Simulation summary

MACE-MPA-0 (machine-learned potential) run on ordered PbS₀.₅Se₀.₅ (space group P3m1, trigonal) finished: volume = 35.2 Å³/atom
r2SCAN run on TaNbRu₃Co₃ (space group P4mm, tetragonal) finished: volume = 13.2 Å³/atom
PET-OMat-S (machine-learned potential) run on EuAl2Si2 (space group P-3m1) finished: volume = 21.5 Å³/atom [expt.: volume = 21.98 Å³/atom (293 K, diffraction)]
PBEsol run on ordered In₀.₄Ga₀.₂Al₀.₄As (space group R3m, rhombohedral) finished: volume = 24.9 Å³/atom
PET-MAD-S 1.6 (machine-learned potential) run on ordered InAl₀.₅Ga₀.₅S₃ (space group R3, rhombohedral) finished: volume = 19.8 Å³/atom
PBEsol run on ordered W₀.₆Mo₀.₄ (space group Fmmm, orthorhombic) finished: volume = 15.6 Å³/atom
PBE run on Hf₃TiCN₃ (space group Cm, monoclinic) finished: volume = 11.5 Å³/atom
MACE-MPA-0+D3(BJ) (machine-learned potential) run on Cs2CdF4 (space group I4/mmm) finished: volume = 21.7 Å³/atom
PBEsol run on ThOs₂Si₂ (space group I4/mmm, tetragonal) finished: volume = 17.1 Å³/atom
MACE-MPA-0 (machine-learned potential) run on Sr₂TiSnO₆ (space group I4/m, tetragonal) finished: volume = 12.9 Å³/atom
PBE run on Nb₆SiC₂N₃ (space group Amm2, orthorhombic) finished: volume = 12.2 Å³/atom
PBE run on HfCoNiSi₂ (space group I4̄m2, tetragonal) finished: volume = 13.6 Å³/atom
PBE run on ordered Sn₀.₂₅Ge₀.₂₅Si₀.₅O₂ (space group P1, triclinic) finished: volume = 16.3 Å³/atom
PET-OMAD-S (machine-learned potential) run on B₂NAs (space group C2/m, monoclinic) (remark: doubtful: it relaxed to a cell whose proportions differ from the given one's by over 8%) finished: volume = 10.6 Å³/atom
LDA run on Ge9Sn2Si (space group Cm) finished: volume = 23.7 Å³/atom
PBEsol run on KYS2 (space group R-3m) finished: volume = 25.1 Å³/atom [expt.: volume = 25.54 Å³/atom (293 K, diffraction)]
PBEsol run on TiVMo₂O₈ (space group P1̄, triclinic) finished: volume = 10.5 Å³/atom
EAM (force field) run on r-TiAl₂ finished: volume = 16.6 Å³/atom [expt.: TiAl2 (Cmmm): volume = 16.09 Å³/atom (diffraction)]
PET-MAD-S 1.6 (machine-learned potential) run on BaMg₂ (space group P6₃/mmc, hexagonal) finished: volume = 34.6 Å³/atom [expt.: volume = 34.16 Å³/atom (diffraction)]
PET-MAD-S 1.6 (machine-learned potential) run on WCuAl₄ (space group Cmme, orthorhombic) finished: volume = 16.1 Å³/atom
r2SCAN run on BaSrTiSnO6 (space group Pmmm) finished: volume = 13.1 Å³/atom
SevenNet-l3i5+D3(BJ) (machine-learned potential) run on ordered Hf₀.₅Ti₀.₅O₂ (space group I4₁/amd, tetragonal) finished: volume = 12.1 Å³/atom
PET-OMAD-S (machine-learned potential) run on Ti4C3N (space group R-3m) finished: volume = 9.7 Å³/atom
SevenNet-0 (machine-learned potential) run on TiCoGe (space group P31m, trigonal) finished: volume = 13.8 Å³/atom